First-principles data

A two-dimensional (2D) nanosheet of 3R-molybdenum ditelluride (3 layers thick) was studied in HSE06@PBE (remark: doubtful), where its electron affinity equals 3.47 eV. Experiment gives MoTe2 (P63/mmc) an electron affinity of 4.14 eV (film, 5.6 nm, UPS valence edge combined with the Tauc gap).